Simulation summary

[AM05] hexagonal Al₃CuAuNiZr₃ [P6̄]: calculated electronic band gap = 0.00 eV
[AM05] hexagonal InNi₃: magnetization M = 0.11 Bohr magnetons per atom
[r2SCAN meta-GGA] tetragonal CdRbAs [P4/nmm], on the lattice of KCdAs: average nearest-neighbour interatomic distance = 3.010 angstrom, ⟨d⟩ from the Rb site to its 9 NNs = 3.540 angstrom
[PET-OMat-S (machine-learned potential)] Ag3TaSSe3 [R3m], -0.75% biaxial strain in the (0001) plane: strain energy E_s = 0.331 meV per atom, average in-plane stress (σ_xx + σ_yy)/2 (tensile > 0) = -0.237 GPa
[DFT (PBEsol)] tetragonal Al₂InN₃ [I4̄m2], +1% biaxial strain in the (001) plane: volume per atom = 12.0 A^3/atom
[r2SCAN+D3(BJ)] orthorhombic LaBrI₂ [Cmcm], +3% biaxial strain in the (010) plane: lowest optical-branch frequency at the BZ center (negative for an imaginary mode) = 46.17 cm⁻¹
[BLYP] argyrodite Li₆PO₅Cl: mean clamped-ion dielectric constant = 2.633, direction-averaged n(0) = 1.623, birefringence n_∥ − n_⊥ relative to the optic axis = 0.000
[DFT (PBEsol)] orthorhombic GaCuSTe [I2₁2₁2₁] (remark: doubtful: the gap is so narrow that the bands may be inverted): hole conductivity effective mass (directional harmonic mean) = 0.126 m_0
[r2SCAN meta-GGA] PdCuAl2 [P4/mmm]: density of states N(E) averaged over approximately E_F ± 0.2 eV = 0.200 states/eV per atom, mean magnitude of the group velocity on the Fermi surface = 11.42 10⁵ m/s
[DFT (PBEsol)] orthorhombic Pb₃BaSe₄ [Cmmm], on the lattice of SrPb3Se4 (remark: without LO-TO splitting): highest optical phonon frequency at Γ = 159 cm⁻¹
[GW (G₀W₀@PBE)] monoclinic ZrSSe [P2₁/m], -1.5% biaxial strain in the (100) plane: calculated electronic band gap = 1.09 eV; vs experimental value: unstrained ZrSSe (alloy, P-3m1): band gap = 1.32 eV (optical absorption)
[HSE06+BSE] tetragonal TiHf₂SiO₈ [I4̄m2], at 3 GPa: electron–hole binding energy of the lowest direct excitonic state = 0.590 eV, spectral position of the lowest-energy bright exciton = 4.987 eV, n(589 nm) with excitonic effects = 2.095
[DFT (PBEsol)] cubic IrScMgSi [F4̄3m]: hole conductivity effective mass (directional harmonic mean) = 0.474 m_0, VRH shear modulus G = 47.33 GPa, VRH Young's modulus = 128.3 GPa, elastic stiffness coefficient c11 = 172.6 GPa, elastic stiffness coefficient c12 = 134.9 GPa
[DFT (PBEsol)] trigonal Co₉Mo₂V [P3̄m1]: volume per atom = 10.9 A^3/atom
[r2SCAN meta-GGA] La2Pt2O3N [Fmmm] (remark: without LO-TO splitting): highest optical phonon frequency at Γ = 763 cm⁻¹
[HSE06+D3(BJ)] triclinic As₄S₃O [P1] (remark: doubtful: it includes the strain energy of another functional's geometry): enthalpy of mixing ΔH_mix from the C2/m end members AsS and AsO = 14.60 meV per atom